Calculated properties

Formula	Symmetry	System	Functional	Remark	Result	observed
LaCuO₃	R3̄c	Co_Cu defect, 1 in 8	PBEsol	-	density of states N(E) averaged over approximately EF ± 0.4 eV 0.330 states/eV per atom; spin polarization P close to the Fermi level -26.42 %; M_tot per cell 1.975 μB; largest atomic spin magnetic moment 0.950 μB	-
delafossite silver gallate	R3̄m	Cr_Ga defect, 1 in 7	PBEsol	-	calculated maximum gap around the Fermi energy 0.308 eV; calculated HOMO-LUMO energy gap ΔEHL 0.308 eV	undoped AgGaO2 (α, R-3m): band gap 2.4 eV
Ag4TiTe4	I-42m	-	PET-OMat-S (machine-learned potential)	-	volume 30.1 Å^3/atom	-
Ca₂IrPd₃Ga₄	C222	Sn_Ga defect (site 1 of 3), 1 in 12	r²SCAN	-	substitution energy E_sub 0.31 eV	-
Co₂NiAg	I4/mmm	(100) slab, 5.4 Å film	PBEsol	-	density of states N(E) averaged over approximately EF ± 0.2 eV 1.573 states/eV per atom; spin polarization P close to the Fermi level -76.05 %; largest atomic spin magnetic moment 1.916 μB	-
AgZn₂BO₄	I4̄2m	(100) slab, 4.7 Å film	LDA	-	CBM depth below vacuum 5.52 eV	-
Mn₂Fe₃Ni₇	F222	Pt_Ni defect (site 3 of 5), 14.3% Pt	LDA	-	density of states N(E) averaged over approximately EF ± 0.4 eV 1.300 states/eV per atom; spin polarization P close to the Fermi level -19.35 %; M_tot per cell 18.16 μB; largest atomic spin magnetic moment 2.948 μB	-
TaMoS₂Se₂	P2/m	atomically thin sheet, 1 layer	r2SCAN+SOC	doubtful	work function 5.96 eV	-
Mg₅ZnGa₆	Immm	(001) slab, 19.0 Å film	r²SCAN	-	work function 3.84 eV	-
Fe₂Ni₇	P3̄1m	-	PBEsol+DMFT	-	calculated electronic band gap 0.00 eV	-
SrAu₂Al₂	P4/nmm	(100) slab, 4.4 Å film	r²SCAN	doubtful	density of states N(E) averaged over approximately EF ± 0.2 eV 0.499 states/eV per atom	-
HfGeTe	P4/nmm	(100) slab, 9.6 Å film	r²SCAN	-	density of states N(E) averaged over approximately EF ± 0.2 eV 0.288 states/eV per atom	-
In3Al2PAs4	Imm2	(100) surface, 4.1 Å film	HSE06	-	calculated smallest valence-to-conduction band gap at the same k-point 2.455 eV	-
Au3InSb2	I4/mmm	(110) surface, 5.6 Å film	MACE-MPA-0 (machine-learned potential)	-	E_surf 0.36 J/m^2	-
LaTeSe₂O	P4/nmm	-	r²SCAN	-	volume 23.9 Å^3/atom	-
In₂Bi₂Te₅	P3̄m1	Pb_In defect, 1 in 8	MACE-MPA-0 (machine-learned potential)	doubtful: it includes the strain energy of another functional's geometry	substitution energy E_sub -0.12 eV	-
stannite copper cadmium tin sulphide	-	Bi_Cd defect, 1 in 4	MACE-MPA-0+D3(BJ) (machine-learned potential)	-	substitution energy E_sub 1.50 eV	-
B₅N₃As₂	Cm	Te_As defect (site 1 of 2), 1 in 6	PBEsol	-	density of states N(E) averaged over approximately EF ± 0.4 eV 0.099 states/eV per atom	-
CdHg2S3	Cmc21	(100) surface, 18.6 Å film	PBEsol	-	calculated electronic band gap 0.65 eV	-
LaAl₂Ge₂	P3̄m1	-	PBEsol	-	a-axis lattice constant 4.269 angstrom; cell parameter along the c axis 6.953 angstrom; calculated density 5.116 g cm⁻³; mean nearest-neighbor separation 2.657 angstrom; average distance from La to its 6 nearest neighbors 3.094 angstrom	a = 4.297, c = 7.013 Å (powder, X-ray diffraction)
TaW₅Mo₂	Pbam	V_W⁰ defect (site 1 of 3), 32-atom cell	HSE06	-	density of states N(E) averaged over approximately EF ± 0.4 eV 0.430 states/eV per atom	-
wurtzite cadmium monoxide	P6₃mc	(112̄0) slab, 5.4 Å film	HSEsol	-	VBM depth below vacuum 6.74 eV	-
VCu₅Al₂	Pmmm	Al_Cu⁰ defect (next to 8 Cu), 32-atom cell, from the pure elements	HSE06	doubtful: it includes the strain energy of another functional's geometry	E_form -0.12 eV	-
Ca₂TiPt₃Si₄	P4̄m2	Siᵢ⁰ defect, 30-atom cell	PBEsol	-	density of states N(E) averaged over approximately EF ± 0.4 eV 0.472 states/eV per atom	-